Computed values

| formula | space group | system | method | remark | result | observed |
|---|---|---|---|---|---|---|
| NaBiW2O8 | C2/m | - | r2SCAN | - | calculated minimum direct band gap 3.260 eV | NaBiW2O8 (alloy, I41/a): band gap = 3.47 eV (optical absorption) |
| Nb8Mo6FeNi | Fmmm | at 9 gigapascals | r2SCAN | - | electronic DOS in a window of about ±0.4 eV centered on the Fermi energy 0.716 states/eV per atom | - |
| NiAgCu2 | P2/m | +2% biaxial strain in the (100) plane | SCAN | - | electronic DOS in a window of about ±0.2 eV centered on the Fermi energy 0.477 states/eV per atom; avg. Fermi velocity vF 5.355 10⁵ m/s; strain energy 6.336 meV/atom; direction-averaged in-plane stress σip (positive for tension) 4.849 GPa | - |
| Pd2GaPb3 | Fmm2 | - | r2SCAN | - | volume 21.9 Å^3/atom | - |
| BeHg3S4 | P-43m | at 0.5 GPa | r2SCAN | - | energy at which optical absorption first reaches 10 per micrometre 2.359 eV; power reflection coefficient at 589 nm 26.32 %; 589 nm refractive index 3.061; 589 nm extinction coefficient 0.356; 193 nm refractive index 2.307; 193 nm extinction coefficient 1.482 | - |
| YAgSn2S4 | P2/m | - | M11 | - | calculated VBM–CBM gap 5.43 eV | - |
| CoTiCl6 | R-3 | - | PBEsol | - | power reflection coefficient at 589 nm 22.48 %; 589 nm refractive index 2.413; 193 nm refractive index 1.659; 193 nm extinction coefficient 0.432 | - |
| Ir5Fe | Pm | at 4 gigapascals | PBEsol | - | electronic DOS in a window of about ±0.2 eV centered on the Fermi energy 1.035 states/eV per atom; spin polarization near EF 16.55 %; max. atomic spin moment ms 2.427 μ_B | - |
| Ta2Mn3Al | P4/mmm | -1.2% (110) biaxial strain | PBEsol | - | total magnetic moment per atom 0.28 μB per atom | - |
| Nb3TeCl7 | P3m1 | - | RS-DDH | - | calculated VBM–CBM gap 1.76 eV | - |
| Ni4Cu5Sn3 | P3m1 | +1% (11-20) biaxial strain | OFR2 | - | electronic DOS in a window of about ±0.4 eV centered on the Fermi energy 0.479 states/eV per atom | - |
| NiCu4Ag4 | I4/mmm | - | PBEsol | - | elastic constant C33 170.9 GPa; elastic constant C44 77.41 GPa; Voigt-Reuss-Hill Poisson ratio ν_VRH 0.362; polycrystalline longitudinal sound velocity 4.526 km/s; polycrystalline shear wave velocity 2.107 km/s; Debye temperature from elastic wave velocities 295.7 K | - |
| FeCoPtNi | Pmmm | - | PBEsol | - | min. optical phonon freq. at Γ (imag. as negative) 139.1 cm-1 | - |
| VTl2F4 | I4/mmm | - | PBEsol+DMFT | - | maximum long-time d-shell magnetic moment in the paramagnetic phase 2.957 μ_B; largest equal-time local magnetic moment of any d shell 2.998 μ_B | - |
| NaLiSn4Cl10 | I422 | at 4 gigapascals | PBEsol | - | volume 21.6 Å^3/atom | - |
| Rh3Ga | I4/mmm | - | PBEsol | - | unit-cell parameter a 3.840 Å; c 7.421 Å; crystal density 11.48 g/cm³; mean nearest-neighbor separation 2.670 Å | - |
| FeCo3Pt3 | Cm | - | PBEsol | - | volume 12.7 Å^3/atom | - |
| 1T-stannic selenide | P-3m1 | - | r2SCAN+rVV10 | - | volume 26.4 Å^3/atom | volume = 25.64 Å³/atom (diffraction) |
| alpha-Bi2SeO5 | - | [001]–[100] shear strain: +5.4% | HSE06+D3(BJ) | - | calculated minimum direct band gap 4.162 eV; directional harmonic mean hole mass ⟨1/mh*⟩⁻¹ 2.127 m₀ | - |
| C18H12N4 | P-1 | - | vdW-DF2 | - | electron effective mass 1.75 m₀ | - |
| 6H-Ba4Ta2O9 | P6_3/m | -1.2% [1-100] uniaxial strain | LC-ωPBE | - | calculated VBM–CBM gap 10.94 eV | - |
| Au3AgIn3Bi2 | C222_1 | - | SevenNet-0 (machine-learned potential) | without LO-TO splitting | highest Γ-point phonon frequency 124 cm-1 | - |
| Ti6Nb3FeRu2 | Cmmm | -4.5% [100] uniaxial strain | r2SCAN | - | unit-cell parameter a 4.112 Å; cell parameter along the b axis 13.24 Å; c 6.886 Å; crystal density 7.298 g/cm³; mean nearest-neighbor separation 2.618 Å; smallest first-neighbour distance of ruthenium 2.556 Å | - |
| Mg2Zn2CdSe4Te | Cm | R3m site ordering, fraction of unlike pairs = 20% | HSE06 | - | calculated VBM–CBM gap 1.53 eV | - |
| ordered Ga0.5Al0.5Bi | Pmm2 | +1.5% (001) biaxial strain | PBEsol | - | volume 32.3 Å^3/atom | - |
| CaPt4In2Sn | R-3m | - | BLYP | - | electronic DOS in a window of about ±0.2 eV centered on the Fermi energy 0.380 states/eV per atom | - |
| Pr2Zr2O5S2 | I4/mmm | - | MS-PBEl | - | total magnetic moment per atom 0.36 μB per atom | - |
| Au4Co3IrTe8 | R-3m | - | r2SCAN-L | - | electronic DOS in a window of about ±0.4 eV centered on the Fermi energy 0.310 states/eV per atom | - |
| GeTeS4 | P2/m | - | r2SCAN+D3(BJ) | - | volume 22.1 Å^3/atom | - |
| Li2CoCrO4 | C2/m | +0.5% [001] uniaxial strain | PET-OMat-S (machine-learned potential) | - | volume 8.7 Å^3/atom | - |
| Ca4La4Sb3As | Amm2 | - | r2SCAN | - | ΔEf -1.05 eV atom⁻¹ | - |
| ScAu | Pm-3m | - | r2SCAN | - | electronic DOS in a window of about ±0.2 eV centered on the Fermi energy 0.623 states/eV per atom; avg. Fermi velocity vF 6.038 10⁵ m/s | - |